{"compound": "Cs2PtI6", "space_group": "Fm-3m", "system": "+1.5% biaxial strain in the (111) plane", "method": "optB88-vdW", "average volume per atom [Å3/atom]": 40.2, "measured": "unstrained Cs2PtI6 (Fm-3m): volume 38.59 Å³/atom (diffraction)"}
{"compound": "C14H4Br10", "space_group": "P-1", "system": "at 1 GPa", "method": "rVV10", "average volume per atom [Å3/atom]": 16.2, "measured": "C14H4Br10 (P-1) at ambient pressure: volume 17.65 Å³/atom (273 K, diffraction)"}
{"compound": "NiPtCuAl3", "space_group": "Pmm2", "method": "DFT (PBEsol)", "average volume per atom [Å3/atom]": 15.8}
{"compound": "Ba3SnTe4", "space_group": "Pmm2", "method": "DFT (PBEsol)", "average volume per atom [Å3/atom]": 39.9}
{"compound": "BaPbI", "space_group": "R-3m", "method": "rev-vdW-DF2", "average volume per atom [Å3/atom]": 43.4}
{"compound": "PtAgF6", "space_group": "R-3", "system": "at 12 GPa", "method": "PET-MAD-S 1.6 (machine-learned potential)", "average volume per atom [Å3/atom]": 11.4}
{"compound": "CuO2F", "space_group": "C2221", "method": "SG4", "average volume per atom [Å3/atom]": 10.9}
{"compound": "SnGeO2", "space_group": "Pc", "system": "+1% biaxial strain in the (010) plane", "method": "r2SCAN+rVV10", "average volume per atom [Å3/atom]": 17.4}
{"compound": "SrBi2SnO6", "space_group": "R3", "method": "HSE06 hybrid DFT", "average volume per atom [Å3/atom]": 15.8}
{"compound": "Sc3ZrPd2", "space_group": "P4/mmm", "method": "DFT (PBEsol)", "average volume per atom [Å3/atom]": 19.1}
{"compound": "CdTe", "space_group": "R3m", "method": "HSE06 hybrid DFT", "average volume per atom [Å3/atom]": 35.4, "measured": "CdTe (F-43m): volume 34.01 Å³/atom (diffraction)"}
{"compound": "CoPt2PdSi4", "space_group": "Pm", "method": "DFT (PBEsol)", "average volume per atom [Å3/atom]": 13.9}
{"compound": "CuMo8", "space_group": "I4/mmm", "method": "r2SCAN meta-GGA", "average volume per atom [Å3/atom]": 15.3}
{"compound": "AuAlS2", "space_group": "I-42d", "method": "DFT-LDA", "average volume per atom [Å3/atom]": 19.9}
{"compound": "Ni3Si", "space_group": "Fm-3m", "method": "DFT (PBEsol)", "average volume per atom [Å3/atom]": 10.5}
{"compound": "Mo2CoPtAl8", "space_group": "R3", "system": "-3% biaxial strain in the (10-10) plane", "method": "DFT (PBEsol)", "average volume per atom [Å3/atom]": 14.1}
{"compound": "h-W2N3", "method": "HSE06+D3(BJ)", "average volume per atom [Å3/atom]": 10.7}
{"compound": "Sr2Ti2Sb2OF2", "space_group": "I4/mmm", "method": "PET-OMat-S (machine-learned potential)", "average volume per atom [Å3/atom]": 20.2}
{"compound": "LaScAl2O6", "space_group": "Imm2", "system": "+0.8% biaxial strain in the (001) plane", "method": "r2SCAN meta-GGA", "average volume per atom [Å3/atom]": 10.4}
{"compound": "MnAu6Ag2", "space_group": "C2/m", "system": "-1.2% biaxial strain in the (100) plane", "method": "PET-OMat-S (machine-learned potential)", "average volume per atom [Å3/atom]": 17.4}
{"compound": "MgCd", "space_group": "P4/mmm", "method": "r2SCAN meta-GGA", "average volume per atom [Å3/atom]": 20.9, "measured": "MgCd (Pmma): volume 21.31 Å³/atom (diffraction)"}
{"compound": "Tl2VSCl5", "space_group": "I4mm", "system": "+1% biaxial strain in the (001) plane", "method": "HSE06 hybrid DFT", "average volume per atom [Å3/atom]": 26.9}
{"compound": "MgCd2Y3Au2Ag", "space_group": "Amm2", "system": "Amm2 order with 33% unlike pairs", "method": "r2SCAN meta-GGA", "average volume per atom [Å3/atom]": 22.7}
{"compound": "Si2H6Cl5SeTa", "space_group": "Cmc21", "method": "rVV10", "average volume per atom [Å3/atom]": 19.4}